First-principles data

At the DFT-LDA level, AlGa₂P₂Sb (No. 156) shows an energy of formation of -0.30 eV/atom.
According to optB88-vdW, Ti₇SiC₈ (No. 156) has an energy of formation of 0.22 eV/atom.
At the DFT (PBEsol) level, TiZrN₂ (No. 166) shows an energy of formation of -1.92 eV/atom.
At the DFT (PBE) level, Cr₃IrCo₃C₇ (No. 63) shows an energy of formation of 0.60 eV/atom.
At the DFT (PBEsol) level, FeBi₂RuO₆ (No. 146) shows an energy of formation of -1.15 eV/atom.
At the DFT (PBEsol) level, SnMgO₃ (No. 155) (remark: doubtful: it includes the strain energy of another functional's geometry) shows an energy of formation of -2.22 eV/atom.
At the DFT-LDA level, Bi₂Hf₃S₃ (No. 189) (remark: doubtful: it includes the strain energy of another functional's geometry) shows an energy of formation of -0.91 eV/atom.
At the DFT-LDA level, MnB4 (Pnnm) (spins ferromagnetic) (remark: doubtful: it includes the strain energy of another functional's geometry) shows an energy of formation of -0.32 eV/atom.
According to r2SCAN meta-GGA, PbMgCa₂Ge₂ (No. 115) (remark: doubtful: it includes the strain energy of another functional's geometry) has an energy of formation of -0.33 eV/atom.
According to r2SCAN meta-GGA, MgCu₂SiO₄ (No. 164) (remark: doubtful: it includes the strain energy of another functional's geometry) has an energy of formation of -1.43 eV/atom.
At the DFT (PBE) level, ferroelectric TaLiO₃ (remark: doubtful: it includes the strain energy of another functional's geometry) shows an energy of formation of -2.71 eV/atom. When TaLiO3 (R3c) is measured, the formation enthalpy is -1416 kJ/mol (rhombohedral, powder, 298 K, oxide melt solution calorimetry with thermochemical cycle).
At the DFT (PBEsol) level, TiSnSr₂O₆ (No. 25) shows an energy of formation of -2.79 eV/atom.